Calculated properties

InGaNSb (Cm), 2D sheet, 2 monolayers by DFT (PBEsol) (remark: doubtful) → work function 4.57 eV
Pt$_3$Pd$_2$ (C2/m), (001) surface plane, film 4.4 angstroms in thickness by DFT (PBEsol) → work function 5.08 eV
MoNi (P4/mmm), (110) surface, 11.1 Å film by rSCAN → work function 4.39 eV
bismuth tellurochloride (P6$_3$mc), 2D sheet, 4 monolayers by PBE+D3(BJ) (remark: doubtful) → work function 3.95 eV; vs experiment: BiTeCl (P63mc): work function 6.2 eV ((001) face, 300 K, secondary photoelectron cutoff)
Li3Ga2 (R-3m), (0001) surface, 9.2 Å film by DFT (PBEsol) → work function 4.23 eV
WC-type tantalum nitride, (11-20) surface plane, film 5.9 angstroms in thickness by DFT (PBE) → work function 4.35 eV; vs experiment: TaN (phase not stated): work function 4.3 eV (film, approximate, gate metal)
WCoAl (P3112), (0001) surface, 4.3 Å film by r2SCAN meta-GGA → work function 4.60 eV
Pt2GeSi (Pmn21), (100) surface, 5.5 Å film by WC → work function 4.76 eV
LuTiN$_2$ (P4/mmm), (110) surface plane, film 8.9 angstroms in thickness by DFT (PBEsol) → work function 2.34 eV
LiAg2 (P2/m), (001) surface, 6.9 Å film by DFT (PBEsol) → work function 4.06 eV
GeSb$_2$SeTe$_3$ (R3m), 2D sheet, 2 monolayers by rev-vdW-DF2 (remark: doubtful) → work function 4.33 eV
TiNbO4, (010) film, about 10 Å thick ({110} on the underlying tetragonal axes), with Se for the outermost O by PW91 → work function 4.60 eV
TiPtNiAl$_3$ (Amm2), (010) surface plane, film 5.8 angstroms in thickness by DFT (PBEsol) → work function 4.49 eV
PtBi2 (I4/mmm), (100) surface, 8.5 Å film by DFT (PBE) → work function 4.32 eV
WTiO$_4$ (Pmma), (100) surface plane, film 5.9 angstroms in thickness by WC → work function 3.93 eV
Co$_2$Cu$_3$ (Immm), (001) surface plane, film 6.1 angstroms in thickness by DFT (PBEsol) → work function 4.87 eV
vaesite (nickel disulfide), (001) surface plane, film 8.3 angstroms in thickness by DFT (PBE) → work function 4.94 eV
CaBGeP, thin film exposing the (100) face, approximately 8 Å thick, indexed in the unit cell of the ordered structure by DFT (PBE) → work function 3.66 eV
MgTaN2, (110) film, about 9 Å thick ({100} on the underlying cubic axes), with Cd for the outermost Mg by DFT (PBEsol) → work function 2.84 eV
TaNbP$_2$ (Imm2), (100) surface plane, film 6.7 angstroms in thickness by HSE03 → work function 4.83 eV
RhPtO4 (Cmmm), (010) surface, 12.8 Å film by WC → work function 6.76 eV
IrPtGe$_2$ (Pmn2$_1$), (100) surface plane, film 5.5 angstroms in thickness by rev-vdW-DF2 → work function 4.88 eV
iron(II) sulfide (P4/nmm), 2D sheet, 2 monolayers by rev-vdW-DF2 (remark: doubtful) → work function 5.05 eV
beta-molybdenum digermanide (I4/mmm), (001) surface plane, film 12.3 angstroms in thickness by DFT (PBE) → work function 4.52 eV
TiGeSi (Fdd2), (010) surface, 6.5 Å film by DFT (PBE) → work function 3.88 eV
calcium disilicide, thin film exposing the (11-20) face, about 10 Å thick, with lanthanum in place of the outermost calcium by DFT (PBE) → work function 3.72 eV
Nb$_2$WRuN$_3$ (Imm2), (100) surface plane, film 8.4 angstroms in thickness by DFT (PBEsol) → work function 3.73 eV
CuAl3 (C2/m), (010) surface, 8.4 Å film by DFT (PBEsol) → work function 4.11 eV
AgAl$_3$ (C2/m), (100) surface plane, film 9.6 angstroms in thickness by PBE+D3(BJ) → work function 4.05 eV
NaPb (P4/mmm), (110) surface plane, film 4.8 angstroms in thickness by DFT (PBE) → work function 3.28 eV
Ta3CN2 (Amm2), (010) surface, 4.5 Å film by DFT (PBEsol) → work function 4.65 eV
AgCu$_2$ (P-3m1), (10-10) surface plane, film 4.7 angstroms in thickness by r2SCAN meta-GGA → work function 4.49 eV